Computed values

- CuScO2 in P-6m2: PBE+U (remark: doubtful: the gap is so narrow that the bands may be crossed or inverted) calculated minimum vertical band gap 0.176 eV; vs lab value: CuScO2 (3-layer polytype, R-3m): optical gap 3.88 eV (powder, UV-vis absorption spectra)
- trigonal MgCdSe2 in P3m1: vdW-DF2 calculated minimum vertical band gap 1.030 eV
- trigonal In4SeS3 in P-3m1, +2% biaxial strain parallel to (0001): HSE06@PBE calculated minimum vertical band gap 1.041 eV
- tetragonal SnI2 (tin(II) iodide) in P42/mnm: HSE06 calculated minimum vertical band gap 2.190 eV; vs lab value: SnI2 (layered 2H-PbI2 type (1T) monolayer, P-3m1): band gap 2.9 eV (monolayer, film, scanning tunnelling spectroscopy)
- cubic Cs2TlInF6 in Fm-3m: PBE calculated minimum vertical band gap 4.457 eV
- α-chromia, +2.25% uniaxial strain parallel to [11-20]: r2SCAN calculated minimum vertical band gap 2.618 eV; vs lab value: Cr2O3 (corundum, R-3c): smallest direct gap 3.2 eV (film, 300 K, UV-Vis-IR absorption)
- cubic calcium zirconate, lattice fixed to that of SrZrO3: PBE calculated minimum vertical band gap 3.623 eV
- lithium niobite (LiNbO2), +1% biaxial strain parallel to (11-20): HSE06@PBE calculated minimum vertical band gap 2.310 eV
- Y4PO4Cl in C2/m: PBE0@PBE calculated minimum vertical band gap 2.230 eV
- tetragonal Bi2O2Se (bismuth oxyselenide) in I4/mmm, +4.5% [001] uniaxial strain, lateral dimensions fixed: GW (G0W0@PBE) calculated minimum vertical band gap 1.993 eV
- hexagonal Zn2In2O5 in P63/mmc: PBEsol calculated minimum vertical band gap 0.747 eV
- α-gallium nitride: PBE0@PBE calculated minimum vertical band gap 3.844 eV; vs lab value: band gap 3.4 eV (2H)
- tetragonal Na3PS4 (sodium thiophosphate) in P-421c, under an applied pressure of 3 GPa: HSE06@PBE calculated minimum vertical band gap 3.078 eV; vs lab value: Na3PS4 (P-421c) at ambient pressure: band gap 4.05 eV (powder, UV-vis diffuse reflectance)
- cubic perovskite lead metastannate in Pm-3m: HSE06 calculated minimum vertical band gap 3.210 eV; vs lab value: PbSnO3 (Fd-3m): band gap 2.8 eV (powder, UV-vis diffuse reflectance)
- monoclinic MnSb2Se4 in C2/m, AFM stacking of FM (001) layers: optB88-vdW calculated minimum vertical band gap 0.459 eV
- MgZnHgTe3 in Imm2: HSE06@PBE calculated minimum vertical band gap 1.537 eV
- trigonal Al3PAs2 in P3m1: PBEsol calculated minimum vertical band gap 2.100 eV
- In5PAs4 in I-4m2, -1.5% uniaxial strain along [110]: HSE06 (remark: doubtful: the k-mesh, or the interpolation on it, may be too coarse) calculated minimum vertical band gap 0.543 eV
- tetragonal Sr2SnTiO6 in I4/m: PBE0 calculated minimum vertical band gap 5.439 eV
- α-sodium disulfide, +0.8% biaxial strain parallel to (0001): PBEsol calculated minimum vertical band gap 1.552 eV
- Al6Se5S in Cm: rev-vdW-DF2 calculated minimum vertical band gap 1.364 eV
- cubic Li3As (lithium arsenide) in Fm-3m: GW (G0W0@LDA) calculated minimum vertical band gap 3.160 eV
- tetragonal Ba2SeS in P4/mmm, +3.6% biaxial strain parallel to (001): B3PW91 calculated minimum vertical band gap 3.388 eV
- rhombohedral Ge3SiO8 in R-3, (0001)-plane biaxial strain: +2.4%, cell clamped out of plane: optB88-vdW calculated minimum vertical band gap 1.080 eV